DFT results

GGA-PBEsol gives neutral O at an interstitial site in trigonal Ge3Si2C (P3m1) (supercell size: 24 atoms) an electronic density of states near the Fermi level (within about 0.4 eV) of 0.118 states/eV per atom.
GGA-PBE predicts that As substituting for P in trigonal MoP (molybdenum monophosphide) (P3m1) (1 out of 18) has an electronic density of states near the Fermi level (within about 0.4 eV) of 0.408 states/eV per atom.
revTPSS predicts that monoclinic Ta3Si3C5 (Cm) has an electronic density of states near the Fermi level (within about 0.4 eV) of 0.183 states/eV per atom.
DFT-LDA predicts that monoclinic Zr2WTiSe8 (C2/m) has an electronic density of states near the Fermi level (within about 0.4 eV) of 0.460 states/eV per atom.
GGA-PBEsol gives Sn substituting for Ge (site 2 of 2) in rhombohedral CaMgGe2Si2 (R3m) (1 out of 8) an electronic density of states near the Fermi level (within about 0.4 eV) of 0.239 states/eV per atom.
GGA-PBEsol gives a neutral Ge-on-Si antisite (next to 3 Ge, 2 Si and 5 W) in orthorhombic ordered WGe0.5Si1.5 (Amm2) (supercell size: 36 atoms) an electronic density of states near the Fermi level (within about 0.4 eV) of 0.177 states/eV per atom.
r2SCAN meta-GGA predicts that a neutral Ba monovacancy in double perovskite Ba2NaOsO6 (supercell size: 30 atoms) (remark: doubtful) has an electronic density of states near the Fermi level (within about 0.4 eV) of 0.192 states/eV per atom and a spin polarisation of the electronic states near the Fermi level of 27.39 %.
GGA-PBEsol predicts that Al substituting for Si (next to 1 Mo, 5 Pt and 2 Si) in MoPt2Si3 (Pmc21) (1 in 12) has an electronic density of states near the Fermi level (within about 0.4 eV) of 0.200 states/eV per atom.
GGA-PBE predicts that tetragonal ZrNbN2 (P4/mmm) has an electronic density of states near the Fermi level (within about 0.4 eV) of 0.437 states/eV per atom and a ΔH_mix relative to ZrN (Fm-3m) and NbN (Fm-3m) of 2.829 meV per atom.
r2SCAN meta-GGA predicts that rhombohedral TiMoC2 (R-3m) has an electronic density of states near the Fermi level (within about 0.4 eV) of 0.329 states/eV per atom.
r2SCAN+SOC gives monoclinic Ta3Nb4VN8 (Cm) an electronic density of states near the Fermi level (within about 0.4 eV) of 0.092 states/eV per atom.
r2SCAN meta-GGA predicts that a neutral Ni monovacancy in L10 NiFe (supercell size: 32 atoms) has an electronic density of states near the Fermi level (within about 0.4 eV) of 0.595 states/eV per atom, a spin polarisation of the electronic states near the Fermi level of -57.45 %, a total spin magnetic moment of the cell of 55.48 μB and a largest local magnetic moment (spin contribution) of 2.931 μB.
PW91 gives trigonal TaSiC2 (P3m1) an electronic density of states near the Fermi level (within about 0.4 eV) of 0.292 states/eV per atom.
r2SCAN meta-GGA predicts that a substitutional Pt dopant in face-centered cubic iridium (1 out of 27) has an electronic density of states near the Fermi level (within about 0.4 eV) of 0.884 states/eV per atom.
GGA-PBEsol gives a neutral Ni-on-Pt antisite in monoclinic IrPtNi2Si4 (Pm) (supercell size: 32 atoms) an electronic density of states near the Fermi level (within about 0.4 eV) of 0.270 states/eV per atom.
GGA-PBEsol predicts that a neutral Ta vacancy (4-fold site) in Ta5Ge3 (Fmmm) (32-atom cell) has an electronic density of states near the Fermi level (within about 0.4 eV) of 0.382 states/eV per atom.
GGA-PBEsol predicts that Ir substituting for Pt in BaPtSi3 (I4mm) (1 in 5) has an electronic density of states near the Fermi level (within about 0.4 eV) of 0.318 states/eV per atom.
r2SCAN meta-GGA predicts that a neutral Al monovacancy in monoclinic Hf6Al2CN (C2/m) (supercell size: 30 atoms) has an electronic density of states near the Fermi level (within about 0.4 eV) of 0.548 states/eV per atom.
GGA-PBEsol predicts that rhombohedral Co3PdSi4 (R3) has an electronic density of states near the Fermi level (within about 0.4 eV) of 0.350 states/eV per atom.
WC+SOC gives pyrite-type nickel disulphide (Pa-3) an electronic density of states near the Fermi level (within about 0.4 eV) of 0.728 states/eV per atom.
LAK gives cubic Fe3Sn (Fm-3m) an electronic density of states near the Fermi level (within about 0.4 eV) of 0.767 states/eV per atom, a spin polarisation of the electronic states near the Fermi level of -63.98 % and a largest local magnetic moment (spin contribution) of 2.966 μB. As measured, Fe3Sn (P63/mmc) has an ordered moment of 2.27 μB (single crystal, for Fe, 2 K, SQUID saturation magnetisation per Fe).
LAK predicts that Ga substituting for Ge in orthorhombic PtPdGeSi (Pmn2_1) (25% Ga substitution) has an electronic density of states near the Fermi level (within about 0.4 eV) of 0.233 states/eV per atom.
r2SCAN meta-GGA predicts that Pt substituting for Rh in B2 AlRh (6.25% Pt substitution) (remark: doubtful) has an electronic density of states near the Fermi level (within about 0.4 eV) of 0.324 states/eV per atom.
DFT-LDA predicts that N substituting for C (site 2 of 2) in W2C (P-31m) (1 in 9) has an electronic density of states near the Fermi level (within about 0.4 eV) of 0.575 states/eV per atom.
LAK gives a neutral Ta interstitial in Hf3TaTi4Si8 (Pm) (32-atom cell) an electronic density of states near the Fermi level (within about 0.4 eV) of 0.378 states/eV per atom.
GGA-PBE gives Cl substituting for B (site 1 of 2) in orthorhombic ordered Ta0.5Nb0.5B (Amm2) (25% Cl substitution) an electronic density of states near the Fermi level (within about 0.4 eV) of 0.421 states/eV per atom.
DFT-LDA gives a neutral N monovacancy in rhombohedral ordered Zr0.5Ti0.5N (R-3m) (supercell size: 28 atoms) an electronic density of states near the Fermi level (within about 0.4 eV) of 0.416 states/eV per atom.
GGA-PBE predicts that Hf substituting for Zr in alpha-Zr (P63/mmc) (2.78% Hf) has an electronic density of states near the Fermi level (within about 0.4 eV) of 1.116 states/eV per atom.
r2SCAN meta-GGA gives P substituting for Si (next to 1 Ge and 3 Si) in rhombohedral Si2CGe (R3m) (1 out of 14) an electronic density of states near the Fermi level (within about 0.4 eV) of 0.160 states/eV per atom.
GGA-PBEsol predicts that trigonal HfTaNbC3 (P3m1) has an electronic density of states near the Fermi level (within about 0.4 eV) of 0.285 states/eV per atom.
r2SCAN meta-GGA predicts that vanadium substituting for Sn in trigonal SnSi2Ge3 (P3m1) (1 out of 4) has an electronic density of states near the Fermi level (within about 0.4 eV) of 0.163 states/eV per atom, a spin polarisation of the electronic states near the Fermi level of 31.80 %, a total spin magnetic moment of the cell of 1.423 μB and a largest local magnetic moment (spin contribution) of 1.599 μB.
PW91 gives Sb substituting for Si in rhombohedral ordered IrSi0.25Ge0.75 (R3) (1 out of 4) (remark: doubtful: the average over energy may be far from the value at the Fermi level itself, and can even change the other way) an electronic density of states near the Fermi level (within about 0.4 eV) of 0.244 states/eV per atom.